DFT (r2SCAN) run on ZnSc2InN (space group P4/mmm) (remark: doubtful) finished: Drude ħω_p (rms average over x, y and z) = 3.038 eV, unscreened plasma frequency along c = 2.908 eV, ρλ product along [001] = 33.64 10⁻¹⁶ Ω m²
DFT (PBEsol) run on wurtzite CdO (space group P63mc), +1% uniaxial deformation along [1-100] finished: average volume per atom = 16.1 Å^3/atom [measured: unstrained CdO (Fm-3m): volume 12.95 Å³/atom (diffraction)]
GW (G0W0 from r²SCAN) run on Pb6CdSe7 (space group I4/mmm), biaxially strained by +1% in the (110) plane finished: calculated direct gap Eg,dir = 0.997 eV
OFR2 run on TiTaGe (space group I4/mmm) finished: DOS near EF (about ±0.2 eV) = 0.544 states/eV per atom
hybrid DFT (HSE06) run on HfZr2MoN4 (space group P3m1) finished: average volume per atom = 11.2 Å^3/atom
DFT (PBEsol) run on MgCuAgSiSe4 (space group I-4) finished: calculated band gap = 0.67 eV
DFT (r2SCAN) run on alpha-TiPt, +3% uniaxial deformation along [001] finished: DOS near EF (about ±0.2 eV) = 0.866 states/eV per atom, mean magnitude of the group velocity on the Fermi surface = 3.664 10⁵ m/s, strain energy per atom = 10.71 meV/atom, longitudinal stress in uniaxial tension (+) or compression (−) = 7.038 GPa
DFT (r2SCAN) run on ZrTa2CN2 (space group I4mm) finished: formation energy per atom = -1.21 eV atom⁻¹